Calculated properties

Q: What does PBEsol give for Bi2 Ga3 P1 (I$\bar{4}$m2, #119) (remark: doubtful)?
A: The average DOS within approximately ±0.2 eV of the Fermi level is 0.093 states/eV per atom.

Task: estimate the MACE-MPA-0 (machine-learned potential) result for Ag1 Ga2 Ti1 (P3m1, #156) (remark: doubtful: the cell is unstable against strain in DFT).
Answer: incompressibility 81 GPa

Q: What does PBEsol give for NbIr3 (Pm-3m)?
A: The incompressibility is 349 GPa.

When NbSiAs (P4/nmm) is measured, the volume is 16.04 Å³/atom (diffraction).
Task: estimate the r2SCAN result for NbSiAs (P4/nmm).
Answer: cell volume per atom 16 A^3/atom